When SrRuO3 (Pnma) is measured, the ordered moment is 1.4 μB (for Ru, neutron powder diffraction). When SrRuO3 [Imma] is calculated with vdW-DF-C09, the density of states within about 0.2 eV of the Fermi level is 0.536 states/eV per atom, the spin polarisation near the Fermi level is -18.47 % and the largest spin moment on one atom is 1.155 μB. We ran PBE on γ'-MoC [P63/mmc] and found that its density of states within about 0.2 eV of the Fermi level is 0.348 states/eV per atom. Experiment gives HfN (Fm-3m) a plasma energy of 7.3 eV (film, 295 K, Drude-Lorentz fit to published optical spectra). We ran PBE on rock-salt HfN [Fm-3m] (at 3 GPa) and found that its density of states within about 0.2 eV of the Fermi level is 0.309 states/eV per atom, its mean Fermi velocity is 10.77 10⁵ m/s, its Drude plasma energy (mean over directions) is 9.181 eV and its resistivity times mean free path, ρλ (mean over directions) is 6.592 10⁻¹⁶ Ω m². In experiments on Ni (fcc, Fm-3m), the shear modulus is 75 GPa and the Young's modulus is 200 GPa. We ran PBE on Ni [Fd-3m] and found that its density of states within about 0.2 eV of the Fermi level is 2.083 states/eV per atom, its spin polarisation near the Fermi level is -66.84 %, its shear modulus (Hill average) is 77.37 GPa, its Young's modulus (Hill average) is 201.6 GPa, its elastic constant C11 is 255.3 GPa and its elastic constant C12 is 127.6 GPa.